According to WC, ordered Ta<sub>0.625</sub>Nb<sub>0.375</sub>N [Amm2, no. 38] has a mean density of states in a window of roughly ±0.4 eV centred on E<sub>F</sub> of 0.189 states/eV per atom. At the DFT-HSE06 level, ordered CdS<sub>0.2</sub>Se<sub>0.2</sub>Te<sub>0.6</sub> [Cm, no. 8] (+4.5% isotropic strain within the (001) plane) shows a computed energy gap of 1.23 eV. According to DFT-PBEsol, BaPbHf<sub>2</sub>O<sub>6</sub> [Pmm2, no. 25] (sheared by +6.75% between the [001] and [010] axes) has an average nearest-neighbor distance ⟨d<sub>NN</sub>⟩ of 2.165 Å, a d<sub>min</sub>(O–first shell) of 2.012 Å and a first-shell O bond distance (max.) of 2.139 Å. According to r2SCAN+rVV10, VMo<sub>2</sub>Se<sub>4</sub>Te<sub>2</sub> [P3m1, no. 156] (at the lattice parameters of NbMo<sub>2</sub>Se<sub>4</sub>Te<sub>2</sub>) has a mean density of states in a window of roughly ±0.2 eV centred on E<sub>F</sub> of 0.220 states/eV per atom, a spin polarization near the Fermi level of 22.48 % and a highest spin moment of any atom of 1.225 μ_B. According to DFT-r2SCAN, Cs<sub>2</sub>BaGe<sub>2</sub>Te<sub>4</sub> [C2/m, no. 12] has a direction-averaged hole mass m<sub>h</sub> (harmonic mean) of 0.602 m_e. According to DFT-PBEsol, CsY<sub>2</sub>TlTe<sub>4</sub> [P-6m2, no. 187] has a direction-averaged hole mass m<sub>h</sub> (harmonic mean) of 0.542 m_e. According to HSE06@PBE, a sheet of Sb2S3 (+1.6% uniaxial strain along a shortest lattice vector, other dimensions held) has a computed energy gap of 1.91 eV. According to DFT-r2SCAN, ZnWS<sub>4</sub> [P2/c, no. 13] has a ΔH<sub>f</sub> of -0.53 eV per atom. At the PET-MAD-S 1.6 (machine-learned potential) level, TaC (tantalum monocarbide) [P6<sub>3</sub>/mmc, no. 194] (starting prototype: NiAs) shows a shear modulus (VRH average) of 186.5 GPa, a VRH Young's modulus of 446.0 GPa, an energy relative to the rock-salt phase of 362.4 meV/atom, a polycrystalline Poisson's ratio ν (Hill average) of 0.196, a polycrystalline longitudinal sound velocity of 6.010 km s⁻¹ and a polycrystalline transverse sound velocity of 3.696 km s⁻¹. As measured, TaC (Fm-3m) has a shear modulus of 221 GPa, a Young's modulus of 560 GPa and a Poisson's ratio of 0.24 (experiment of Brown et al. 1966). At the r2SCAN-L level, Ti5Ru4Al [P4/mmm] shows a mean density of states in a window of roughly ±0.2 eV centred on E<sub>F</sub> of 0.521 states/eV per atom. At the GAM level, Xe (xenon) [Fm-3m, no. 225] shows a computed energy gap of 5.63 eV. Experimentally, Xe (solid) has a band gap of 9.3 eV (at normal density). According to r2SCAN+D3(BJ), Sb<sub>2</sub>InSn [P4/mmm, no. 123] (ε<sub>biax</sub> = -3% in the (001) plane, all other strains zero) (remark: doubtful) has a strain energy of 28.43 meV/atom. According to PET-OMat-S (machine-learned potential), Zr<sub>8</sub>MnNi [C2/m, no. 12] (+1.5% [010] uniaxial strain) has an average volume per atom of 20.5 Å³ per atom. At the DFT (LDA) level, Hf<sub>5</sub>Fe<sub>4</sub>Ge [P4/mmm, no. 123] (remark: doubtful: it includes the strain energy of another functional's geometry) shows a ΔH<sub>f</sub> of -0.42 eV per atom. According to DFT-r2SCAN, Pb6SSe4Te [Cm] (at 4.5 GPa) has an average volume per atom of 27.7 Å³ per atom. According to MACE-MPA-0 (machine-learned potential), MgTaRu<sub>2</sub> [Fm-3m, no. 225] has a ΔH<sub>f</sub> of -0.37 eV per atom. At the DFT-HSE06 level, MnCr<sub>2</sub>SiSe<sub>6</sub> [R3, no. 146] (-1% isotropic strain within the (0001) plane) shows an average volume per atom of 20.3 Å³ per atom. According to DFT-PBEsol, Nb<sub>2</sub>Fe<sub>3</sub>Pt<sub>3</sub> [Pmmm, no. 47] has a mean density of states in a window of roughly ±0.2 eV centred on E<sub>F</sub> of 0.646 states/eV per atom, a spin polarization near the Fermi level of -56.34 % and a highest spin moment of any atom of 2.249 μ_B. At the DFT-HSE06 level, ScGe<sub>2</sub>SbTe<sub>5</sub> [P3m1, no. 156] (ε<sub>biax</sub> = +2% in the (0001) plane, all other strains zero) shows a computed lowest direct band-gap energy E<sub>dir</sub> of 0.749 eV. According to DFT-r2SCAN, NaBiTi<sub>2</sub>O<sub>6</sub> (bismuth sodium titanate) [C2/m, no. 12] has a computed lowest direct band-gap energy E<sub>dir</sub> of 3.217 eV. In experiments on Bi0.5Na0.5TiO3 (rhombohedral perovskite, R3c), the band gap is 3.3 eV. According to DFT-r2SCAN, CdSn4Se5 [I4/m] (at 1.5 GPa) has an average volume per atom of 25.9 Å³ per atom. At the DFT-r2SCAN level, Ca2CdO3 [C2/c] shows an effective mass of electrons of 0.34 m_e. At the BEEF-vdW level, Mn<sub>2</sub>Fe<sub>2</sub>PdPt<sub>5</sub>Ni<sub>6</sub> [Fmm2, no. 42] shows a total magnetic moment per atom of 1.23 μ_B/atom. At the DFT-PBEsol level, La<sub>3</sub>NbO<sub>7</sub> [Pnma, no. 62] (ε<sub>biax</sub> = +2.4% in the (100) plane, all other strains zero) (remark: without LO-TO splitting) shows a highest optical phonon frequency at Γ of 813 cm^-1.